Computed values

TiCoGa in #189 by r2SCAN => volume 13.4 Å³/atom
K2BeS2 in #72 by r2SCAN => volume 23.5 Å³/atom
Y8Bi7Te9 in #25 by r2SCAN+rVV10 => volume 29.4 Å³/atom
K15CuSi16O16N16 in P1 by r2SCAN => volume 13.3 Å³/atom
Cs3Li2GeAsP2 in #21 by rev-vdW-DF2 => volume 27.6 Å³/atom
CaAl2GeO6 in #2 by r2SCAN => volume 11.0 Å³/atom
CsC2As in Cmcm by r2SCAN => volume 24.0 Å³/atom
BaY2Hf4S12 in #12 by r2SCAN+rVV10 => volume 25.7 Å³/atom
CoAu7Bi4Sb12 in R-3 by r2SCAN => volume 25.4 Å³/atom
NbTe2 in #167 by rev-vdW-DF2 => volume 28.1 Å³/atom; vs experimental value: NbTe2 (C2/m): volume = 26.20 Å³/atom (diffraction)
Ba3Co(CN)3 in #176 by r2SCAN => volume 20.6 Å³/atom
TlAg6Cu6Al11S24 in #5 by r2SCANh => volume 20.0 Å³/atom
Ba2Sc12Pd10CuSb12S2 in P-4m2 by r2SCAN => volume 22.6 Å³/atom
Ca6In2O in #225 by r2SCAN => volume 27.3 Å³/atom
W3SeS5 in #8 by HSE06+D3 => volume 17.1 Å³/atom
Ti2Ge2N in #186 by r2SCAN => volume 13.9 Å³/atom